Computed values

lunar caustic (R-3c)
functional: LDA
remark: doubtful: it includes the strain energy of another functional's geometry
E_f: -0.49 eV atom⁻¹
observed: AgNO3 (Pbca): formation enthalpy = -124.4 kJ/mol (298 K)

Ir2Al3 (I4/mmm)
functional: MS2
near-Fermi-level density of states (DOS, window half-width ≈ 0.2 eV): 0.556 states/eV per atom

In2Al (P4/mmm)
functional: rev-vdW-DF2
cell volume per atom: 25.0 A^3/atom

Cu3CeBi2 (P-3m1)
functional: HISS
theoretical band-gap energy: 0.00 eV

TaPt8 (I4/mmm), under uniaxial strain of +1.6% in the [100] direction, other dimensions fixed
functional: PBEsol
remark: without LO-TO splitting
highest Γ-point phonon frequency: 175 1/cm

Ti2VSi2 (P4/mbm), under uniaxial strain of +1% in the [110] direction, other dimensions fixed
functional: r2SCAN
near-Fermi-level density of states (DOS, window half-width ≈ 0.2 eV): 0.502 states/eV per atom
strain energy: 1.540 meV/atom
longitudinal stress in uniaxial tension (+) or compression (−): 3.282 GPa

AgAu2In (P4/mmm)
functional: r2SCAN
cell volume per atom: 18.5 A^3/atom

Ti3NbCu2 (P4/mmm), constrained to the Ti3NbPd2 lattice
functional: optB86b-vdW
near-Fermi-level density of states (DOS, window half-width ≈ 0.2 eV): 1.346 states/eV per atom
spin polarization near E_F: 3.53 %
maximum local spin moment: 0.585 μ_B

FeNi3Al4 (P4/mmm)
functional: r2SCAN
lattice parameter a: 2.863 Å
lattice parameter c: 11.38 Å
density ρ: 6.048 g/cm^3
average nearest-neighbor distance: 2.463 Å

Ta2NbCN2 (Ama2), on the lattice of Ta2VCN2
functional: HISS+SOC
theoretical band-gap energy: 0.00 eV

AgMgAlTe3 (Cm)
functional: PBEsol
E_f: -0.45 eV atom⁻¹

silicon(IV) sulfide (Pna21)
functional: r2SCAN
remark: without LO-TO splitting
highest Γ-point phonon frequency: 572 1/cm
observed: SiS2 (bulk chain structure of edge-sharing tetrahedra, Ibam): highest zone-centre phonon = 630 cm⁻¹ (Raman)

Na2Fe2OS2 (I4/mmm)
functional: WC
total magnetic moment per atom: 1.12 μB per atom

Ta2VSi2Ge (Cmmm)
functional: HSE06
remark: doubtful: it includes the strain energy of another functional's geometry
E_f: -0.23 eV atom⁻¹

MgZn3Se2Te2 (P3m1)
functional: r2SCAN
lowest zone-center optical phonon frequency (negative if imaginary): 31.86 1/cm

Zr2AgZn (Pmm2)
functional: r2SCAN
E_f: -0.12 eV atom⁻¹

ZrTiSi2O8 (Immm)
functional: DD-RSH-CAM+SOC
theoretical band-gap energy: 4.21 eV

CsNaSn2Cl6 (R3)
functional: PET-MAD-S 1.6 (machine-learned potential)
bulk modulus K: 9 GPa

CsClF6 (R-3m), under uniaxial strain of +2% in the [11-20] direction, other dimensions fixed
functional: r2SCAN
average nearest-neighbor distance: 1.977 Å
shortest center-to-vertex distance in the Cl coordination polyhedron: 1.796 Å
d_max from Cl to its first coordination shell: 1.798 Å

IrPtSi2 (Pmc21)
functional: r2SCAN+rVV10
E_f: -0.77 eV atom⁻¹

Pb3CdS2Se2 (R3m)
functional: r2SCAN+SOC
E_f: -0.59 eV atom⁻¹

CdGeBr6 (R-3), on the lattice of CdSiBr6
functional: PBEsol
remark: without LO-TO splitting
highest Γ-point phonon frequency: 208 1/cm

RbCaSbI6 (P312)
functional: PET-OMAD-S (machine-learned potential)
single-crystal elastic constant C44: 3.95 GPa
Poisson's ratio (Hill): 0.327
longitudinal wave velocity of the polycrystalline aggregate: 1.856 km s⁻¹
shear sound speed (polycrystalline): 0.941 km s⁻¹
Debye temperature from elastic wave velocities: 87.36 K

Ti2Rh (I4/mmm), -3.6% biaxial strain parallel to (001)
functional: AM05
lowest zone-center optical phonon frequency (negative if imaginary): 188.6 1/cm